Computed values

As2Se3, I substituting for Se (site 1 of 3) in a sheet, 16.7% I by PBEsol → theoretical HOMO-LUMO gap 0.000 eV
ordered Sc<sub>0.75</sub>In<sub>0.25</sub>N (space group #139), carbon-for-nitrogen substitution (CN) (next to 2 In and 4 Sc), 25% C by LDA → theoretical HOMO-LUMO gap 0.000 eV
2H-molybdenum disulfide (space group #194), arsenic-for-sulfur substitution (AsS), 25% As by LDA → theoretical HOMO-LUMO gap 0.000 eV
ZnSnSb2 (space group I-42d), Ge substituting for Sb, 1 in 16 by PBEsol → theoretical HOMO-LUMO gap 0.000 eV
HgZn2SeTe2 (space group P3m1), neutral Te-on-Hg antisite, 24-atom cell by PBE → theoretical HOMO-LUMO gap 0.000 eV
w-indium nitride, neutral hydrogen interstitial (H<sub>i</sub>), 36-atom cell by PBEsol → theoretical HOMO-LUMO gap 0.000 eV
ordered K<sub>1.5</sub>Na<sub>1.5</sub>BS<sub>3</sub> (space group #2), neutral boron on the sulfur site (BS) (site 1 of 3), 28-atom cell by PBE → theoretical HOMO-LUMO gap 0.740 eV
ordered MoS<sub>1.25</sub>Se<sub>0.75</sub> (space group #156), neutral vacancy on the sulfur sublattice (VS) (site 5 of 5), 36-atom cell by LDA → theoretical HOMO-LUMO gap 0.034 eV
W2S2SeTe (space group P3m1), neutral W vacancy (next to 3 S and 3 Se), 24-atom cell by r2SCAN+D3(BJ) → theoretical HOMO-LUMO gap 0.000 eV
ordered Ga<sub>1.5</sub>Al<sub>0.5</sub>NP (space group #35), zinc-for-gallium substitution (ZnGa) (site 2 of 2), 16.7% Zn by PBE+D3 → theoretical HOMO-LUMO gap 0.000 eV
ordered In<sub>0.6</sub>Ga<sub>0.4</sub>Sb (space group #8) by rev-vdW-DF2 → theoretical HOMO-LUMO gap 0.053 eV
Mg3ZnO4 (space group P4/mmm), Cu substituting for Zn, 1 in 4 by PBEsol0 → theoretical HOMO-LUMO gap 3.512 eV, total spin magnetic moment of the cell 1 μB, largest local spin magnetic moment μ<sub>spin</sub> 0.721 μB
ordered Si<sub>0.5</sub>Ge<sub>0.5</sub> (space group #53), phosphorus-for-germanium substitution (PGe), under -3% of biaxial strain in the (001) plane, 25% P by GFN1-xTB (tight binding) (remark: doubtful: it relaxed to a cell whose proportions differ from the given one's by over 8%) → theoretical HOMO-LUMO gap 0.000 eV
ordered ZnSe<sub>0.5</sub>Te<sub>0.5</sub> (space group #160), bismuth-for-selenium substitution (BiSe), 25% Bi by HSE06 → theoretical HOMO-LUMO gap 0.000 eV
cubic gallium antimonide, sulfur-for-antimony substitution (SSb), 1 in 16 by PBEsol → theoretical HOMO-LUMO gap 0.000 eV
trigonal tellurium, neutral fluorine interstitial (F<sub>i</sub>), 27-atom cell by PBE+D3(BJ) → theoretical HOMO-LUMO gap 0.000 eV
As<sub>2</sub>Te<sub>3</sub> (arsenic telluride) (space group #12), neutral vacancy on the tellurium sublattice (VTe) (site 1 of 3), 30-atom cell by LDA (remark: doubtful) → theoretical HOMO-LUMO gap 0.041 eV
In<sub>7</sub>As<sub>6</sub>Sb (space group #119), neutral copper interstitial (Cu<sub>i</sub>), 28-atom cell by r2SCAN+D3(BJ) → theoretical HOMO-LUMO gap 0.000 eV
cobalt blue (CoAl<sub>2</sub>O<sub>4</sub>) by HSEsol → theoretical HOMO-LUMO gap 4.871 eV, largest local spin magnetic moment μ<sub>spin</sub> 2.661 μB [experiment: ordered moment = 1.9 μB (spinel, for Co, 3 K, neutron powder diffraction)]
TaS2, sheet, under +4% of biaxial strain in its plane by WC → theoretical HOMO-LUMO gap 0.000 eV
Na6SbBi (space group P-6m2) by PBEsol → theoretical HOMO-LUMO gap 0.042 eV
Pb3Sn2S5 (space group C2/m), neutral Pb-on-S antisite (site 1 of 3), 30-atom cell by AM05 → theoretical HOMO-LUMO gap 0.000 eV
ordered Zn<sub>0.5</sub>Hg<sub>0.5</sub>Se<sub>0.5</sub>Te<sub>0.5</sub> (space group #25) by vdW-DF-C09 → theoretical HOMO-LUMO gap 0.000 eV
ordered Ta<sub>0.5</sub>Nb<sub>0.5</sub>P (space group #44), sulfur-for-phosphorus substitution (SP) (next to 4 Nb and 2 Ta), 1 in 18 by r²SCAN → theoretical HOMO-LUMO gap 0.000 eV